Calculated properties

- Ba2Bi2O5 (barium bismuth oxide) in P21/c, no. 14: r²SCAN volume per atom 18.9 Å3/atom
- NaSb2Te4 in R-3m, no. 166: r2SCAN+rVV10, with independent particles thin-film extinction coefficient (k) at λ = 193 nm 1.23, film refractive index at 193 nm 0.91
- rubidium metavanadate (RbVO3) in Pbcm, no. 57: HSE06 computed min. direct gap 4.83 eV, density ρ 3.42 g/cm3, E_compound − E_competing phases -24 meV per atom [measured: band gap 3.1 eV (powder, 295 K, diffuse reflectance)]
- Tm2MgTiO6 in P21/c: r2SCAN+rVV10 volume per atom 10.8 Å3/atom
- GaV3O9 (gallium vanadium oxide) in C2/c, no. 15: r²SCAN density ρ 3.12 g/cm3, E_compound − E_competing phases 5 meV per atom, cohesive energy Ec 5.67 eV per atom
- TbAl2Si2 (terbium aluminum silicide) in P-3m1, no. 164, (10-12) surface: r2SCAN+rVV10 vacuum work function 4.34 eV
- Pa2Co6B in Fm-3m: Meep, on r2SCAN ER of the wire-grid polarizer (WGP) at 365 nm 46.9 dB, wire-grid transmittance T at λ = 365 nm 60 %
- tetradymite-type Bi2Te2Se in R-3m, no. 166, temperature: 600, bands: hse06, carriers: electrons, doping: 19: r2SCAN's bands fitted to HSE06's (with spin-orbit coupling) electronic band gap used (HSE06 hybrid functional, spin-orbit effects included) 0.27 eV
- Sc3Bi2Se in P-3m1: r²SCAN G 42 GPa, Young's modulus 104 GPa
- hardystonite (ZnCa2Si2O7): DD-RSH-CAM with spin-orbit coupling computed difference between the lowest direct and fundamental band gaps (E_dir − Eg) in DD-RSH-CAM 0.41 eV
- MgAg2SiSe4 in I-42m, no. 121: r2SCAN+rVV10 compression modulus 57 GPa
- Sc2GeP in I41/amd, no. 141: Meep, on r2SCAN ER of the wire-grid polarizer (WGP) at 193 nm 19.5 dB, wire-grid transmittance T at λ = 193 nm 27 %
- CaWO4 in I41/a: Boltzmann equation in r2SCAN Wigner coherence term as a fraction of the total lattice thermal conductivity at room temperature (r2SCAN, Boltzmann transport) 12.76 %, κL,max/κL,min at room temperature (r2SCAN, BTE) 1.11, lattice thermal conductivity along the least conductive direction at room temperature (BTE, r2SCAN) 2.64 W/mK, mean fractional phonon linewidth at room temperature from r²SCAN Boltzmann transport calculations 2.75 %, average lattice thermal conductivity at room temperature (r2SCAN) 2.83 W/mK [measured: thermal conductivity 4.6 W/(m K) (single crystal)]
- MnCaGe2O6(22-1) surface in C2/c, no. 15: r2SCAN+U specific surface energy 0.95 J/m2
- Rh2TeO6 in Pnnm: r2SCAN+U volume per atom 10.8 Å3/atom
- Sr5CaO6 (strontium calcium oxide) in C2/m, no. 12: HSE06 volume per atom 16.6 Å3/atom